DFT results

compound	symmetry	case	functional	remark	volume [Å³ per atom]	experiment
bcc iron	Im-3m	-	DFT-PBEsol	-	10.9	volume 11.64 Å³/atom (10 K, diffraction)
orthorhombic TaNb3N4	Pmm2	-	CHGNet 0.3.0+D3(BJ) (machine-learned potential)	-	10.8	-
orthorhombic HfW3S4O4	Cmmm	-1.5% isotropic strain within the (001) plane	DFT-PBE	-	15.0	-
ZrN	P63/mmc	started as P63mc	DFT-PBEsol	-	12.3	ZrN (Fm-3m): volume 11.99 Å³/atom (diffraction)
orthorhombic InGa2As3	Imm2	-	GFN1-xTB (tight binding)	-	24.4	-
tetragonal Ni2Cu3Al3	P4mm	-	DFT (r2SCAN)	-	12.3	-
α-lithium nitride	-	+0.5% isotropic strain within the (0001) plane	AM05	-	11.5	unstrained Li3N (P6/mmm): volume 11.36 Å³/atom (diffraction)
cubic magnesium telluride	F-43m	-	MACE-MPA-0 (machine-learned potential)	-	34.1	MgTe (P63mc): volume 33.00 Å³/atom (diffraction)
rhombohedral LaAgO3	R-3c	starting from the R3c structure	DFT-PBEsol	-	13.3	-
KYPt2P2	Pmm2	-	PET-MAD-S 1.6 (machine-learned potential)	-	20.6	-
rhombohedral TiTaCSi	R3m	-	revTPSS	-	13.3	-
hexagonal Na2LiSbO4	P-6m2	-	revPBE	-	14.3	-
cubic PZT 50/50	Fm-3m	-	PBE+U	-	13.6	-
orthorhombic Ge2SSe	Pmn21	-	DFT (LDA)	-	20.8	-
rhombohedral KBiO2	R-3m	-	DFT-PBE	-	18.0	KBiO2 (C2/c): volume 18.92 Å³/atom (diffraction)
monoclinic TaWSi4	C2/m	-	DFT-PBE	-	14.2	-
zinc-blende ZnSe	F-43m	-	PBE+D3(BJ)	-	22.7	volume 22.76 Å³/atom (diffraction)
tetragonal sodium tantalum oxide	P4/mbm	at p = 8 GPa	PET-MAD-S 1.6+D3(BJ) (machine-learned potential)	-	11.2	NaTaO3 (Pnma) at ambient pressure: volume 12.54 Å³/atom (diffraction)
cubic LiBiHfPbO6	F-43m	at p = 9 GPa	DFT-PBEsol	-	13.3	-
Fe7NiB4	Amm2	at 2.5 GPa	PET-OMat-S (machine-learned potential)	-	8.9	-
hexagonal NbW3Se8	P-6m2	-	GFN1-xTB (tight binding)	-	18.6	-
tetragonal SrCa6Cd	P4/mmm	+0.8% isotropic strain within the (001) plane	PET-OMat-S (machine-learned potential)	doubtful: it relaxed to a cell whose proportions differ from the given one's by over 8%	39.7	-
BC8 carbon	-	-	DFT (LDA)	-	5.4	C (Fd-3m): volume 5.67 Å³/atom (303 K, diffraction)
cubic perovskite PbSnO3	Pm-3m	-	optB88-vdW	-	14.3	PbSnO3 (Fd-3m): volume 15.39 Å³/atom (diffraction)